First-principles data

[BEEF-vdW] alpha-CoI2 (space group P-3m1): calculated least direct gap = 0.44 eV
[vdW-DF2] zircon-type TmPO4: volume = 12 Å³ per atom [measured: volume 11.62 Å³/atom (diffraction)]
[r2SCANh] delta-Y2S3 (space group P21/m): volume = 24 Å³ per atom [measured: volume 23.57 Å³/atom (293 K, diffraction)]
[DFT (r2SCAN)] chalcopyrite ZnSnP2 (space group I-42d): elastic constant C66 = 56.6 GPa